Computed values

Compound  Space group  Case  Method  Remark  Result  expt.
Sn2Ge3Si3  Pm  -  DFT-PBEsol  doubtful: it includes the strain energy of another functional's geometry  formation energy 0.11 eV per atom  -
ordered Ta0.5Nb0.5N  Pmm2  -  DFT-PBEsol  -  near-Fermi-level density of states (DOS, window half-width ≈ 0.2 eV) 0.067 states/eV per atom; arithmetic mean of the Voigt and Reuss shear moduli 243.3 GPa; VRH-averaged elastic modulus E 593.0 GPa; Poisson's ratio νH in the Hill approximation 0.218; polycrystalline P-wave velocity 7.578 km/s; polycrystalline transverse sound velocity 4.548 km/s  -
Lu2CoSn4  Cmcm  -  DFT-PBE  -  formation energy -0.43 eV per atom  -
CdZnGa4O8  C2/m  biaxial ε∥ = +1%, (001) plane  PBE+D3(BJ)  doubtful  hole effective mass (harmonic mean over directions) 1.658 m0  -
Bi2Te3 (bismuth telluride)  R-3m  biaxial ε∥ = -1%, (0001) plane  GFN1-xTB (tight binding)  -  E_strained − E_unstrained 0.800 meV per atom; mean in-plane stress σ∥ (positive = tensile) -0.424 GPa  -
H2MgO2  C2/m  cell parameters taken from H2MnO2  PBE0  -  calculated Eg 6.43 eV  -
ZrTi3N4Cl4  Cmm2  -  PBE+D3(BJ)  -  density 3.466 g cm⁻³; average distance from each atom to its closest neighbor 2.163 Å; cell length a 6.647 Å; cell length b 7.953 Å; cell length c 7.843 Å  -
InAl2Sb3  P3m1  at 4.5 GPa  DFT-PBEsol  -  calculated Eg 0.79 eV  -
In3Ga3AsSb5  Cm  -  PET-OMAD-S (machine-learned potential)  -  bulk modulus B0 47 GPa  -
AgAuCuSn  P3m1  -3% biaxial strain in the (0001) plane, other dimensions held  DFT (LDA)  -  near-Fermi-level density of states (DOS, window half-width ≈ 0.2 eV) 0.390 states/eV per atom; average electron speed at the Fermi level 9.279 10⁵ m/s  -
TlAlSSe  R3m  biaxial ε∥ = +2.25%, (0001) plane  DFT-PBE  -  calculated Eg 0.00 eV  -
MoGeSi  I4mm  biaxial ε∥ = +1.5%, (001) plane  DFT-PBEsol  -  cell volume per atom 14.4 Å³ per atom  -
MoPt2-type VPt2  Immm  +2.4% biaxial strain in the (100) plane  DFT-r2SCAN  -  maximum first-shell bond length around vanadium 2.924 Å; strain component in the direction normal to (100) -1.290 %  -
La2PdAuSi4  Amm2  -  MACE-MPA-0 (machine-learned potential)  without LO-TO splitting  highest phonon wavenumber at q = 0 (without LO–TO splitting) 336 cm^-1  -
ScInGaAlO6  R3  biaxial ε∥ = -3%, (0001) plane  DFT-PBE  -  E_strained − E_unstrained 26.54 meV per atom; mean in-plane stress σ∥ (positive = tensile) -13.31 GPa  -
MgLaLuO4  I4mm  at 6 GPa  MS2  -  cell volume per atom 12.0 Å³ per atom  -
B20 RuGe  -  -  DFT-PBE  doubtful: the gap is so narrow that the bands may be crossed or inverted  calculated minimum direct energy gap 0.256 eV  band gap = 0.15 eV (B20 cubic, ceramic, electrical resistivity)
ordered Sn0.5Si0.5O2  F-43m  -  DFT-PBEsol  -  ε(0) 4.4  -
ordered AlAs0.5Sb0.5  R3m  -  DFT-r2SCAN  doubtful: it includes the strain energy of another functional's geometry  formation energy -0.41 eV per atom  -
PtS2 (platinum disulfide)  -  sheet  HSEsol  -  EA 4.49 eV  -
In2GaS3  -  sheet  HSE06@PBE  -  calculated Eg 2.84 eV  -
TiReS4  -  sheet  DFT-PBE  -  average distance from each atom to its closest neighbor 2.392 Å; vertical distance between the top and bottom atoms 3.085 Å; cell length a 3.202 Å; cell length b 5.642 Å; avg. NN distance at the Ti site (6 neighbors) 2.428 Å  -
SrTi2HfO6  R32  -  DFT-PBE  -  density 6.371 g cm⁻³; average distance from each atom to its closest neighbor 2.027 Å; cell length a 5.592 Å; cell length c 13.22 Å; avg. NN distance at the Sr site (3 neighbors) 2.405 Å  -
NbTeF2  P4/mmm  -  SCAN  -  near-Fermi-level density of states (DOS, window half-width ≈ 0.2 eV) 0.603 states/eV per atom; average electron speed at the Fermi level 4.374 10⁵ m/s  -
ordered MoS1.5Se0.5  P3m1  uniaxial strain ε = -2% along [0001]  PBE+D3(BJ)  -  me* 0.56 m0  -
NbCo  Pm-3m  -  DFT-PBEsol  -  density 9.022 g cm⁻³; average distance from each atom to its closest neighbor 2.628 Å; cell length a 3.035 Å; avg. NN distance at the Nb site (8 neighbors) 2.628 Å  -
BaCuGaP2  I-4m2  -  DFT-PBE  -  cell length a 3.967 Å; cell length c 13.29 Å; density 5.280 g cm⁻³; average distance from each atom to its closest neighbor 2.643 Å; shortest Ga–neighbor distance in the first coordination shell 2.462 Å; maximum first-shell bond length around gallium 2.462 Å  -
MgCd4Zn3O8  Pm  +2.4% uniaxial strain along [001]  HSE06@PBE  -  calculated Eg 1.76 eV  -
Nb2Se3  P21/m  -1.2% uniaxial strain along [100]  DFT-PBE  -  cell volume per atom 20.5 Å³ per atom  unstrained Nb2Se3 (P21/m): volume = 20.02 Å³/atom (diffraction)
Fe3SnGe  R3m  -  DFT-PBE  -  cell length a 5.183 Å; cell length c 19.32 Å; density 7.955 g cm⁻³; average distance from each atom to its closest neighbor 2.553 Å; shortest Sn–neighbor distance in the first coordination shell 2.601 Å; maximum first-shell bond length around tin 2.774 Å  -
LuCrAsS  P4/nmm  -  DFT-PBE  doubtful: it includes the strain energy of another functional's geometry  formation energy -0.87 eV per atom  -
MgZn5Se6  R3  -  MACE-MPA-0 (machine-learned potential)  without LO-TO splitting  highest phonon wavenumber at q = 0 (without LO–TO splitting) 267 cm^-1  -